α-CuNb2O6: theory against experiment

Volume: calculated: hybrid DFT (HSE06) 11.49 Å³/atom; DFT (r2SCAN) 11.42 Å³/atom; r²SCAN+U 11.43 Å³/atom | measured: 11.35 Å³/atom (diffraction)